{"formula": "PdAu₆Ga", "sg": "#139", "xc": "HSE06 hybrid DFT", "remark": "without LO-TO splitting", "highest phonon wavenumber at q = 0 (without LO–TO splitting) [cm-1]": 165}
{"formula": "Ru", "case": "under biaxial strain of +0.8% in the (0001) plane", "xc": "DFT (PBEsol)", "remark": "without LO-TO splitting", "highest phonon wavenumber at q = 0 (without LO–TO splitting) [cm-1]": 266}
{"formula": "Sc2Ir", "sg": "I4/mcm", "xc": "PET-OMAD-S (machine-learned potential)", "remark": "without LO-TO splitting", "highest phonon wavenumber at q = 0 (without LO–TO splitting) [cm-1]": 237}
{"formula": "Ti₂Rh₂Co₂ZnAl", "sg": "#115", "xc": "SevenNet-0 (machine-learned potential)", "remark": "without LO-TO splitting", "highest phonon wavenumber at q = 0 (without LO–TO splitting) [cm-1]": 291}
{"formula": "MgBeZn2S4", "sg": "I-42m", "xc": "MACE-MPA-0 (machine-learned potential)", "remark": "without LO-TO splitting", "highest phonon wavenumber at q = 0 (without LO–TO splitting) [cm-1]": 469}
{"formula": "CO₂", "sg": "#167", "case": "under an applied pressure of 1 GPa", "xc": "PET-OMAD-S+D3(BJ) (machine-learned potential)", "remark": "without LO-TO splitting", "highest phonon wavenumber at q = 0 (without LO–TO splitting) [cm-1]": 2387, "measured": "CO2 (alpha-CO2 (cubic), Pa-3): highest zone-centre phonon = 2344 cm⁻¹ (film, 65 K, infrared transmission spectroscopy)"}
{"formula": "C₂₈H₃₀O₂S₂", "sg": "#2", "case": "under an applied pressure of 1 GPa", "xc": "rVV10", "remark": "without LO-TO splitting", "highest phonon wavenumber at q = 0 (without LO–TO splitting) [cm-1]": 3124}
{"formula": "ordered Sn₀.₇₅Si₀.₇₅Ge₀.₅C", "sg": "#8", "xc": "MACE-MPA-0 (machine-learned potential)", "remark": "without LO-TO splitting", "highest phonon wavenumber at q = 0 (without LO–TO splitting) [cm-1]": 692}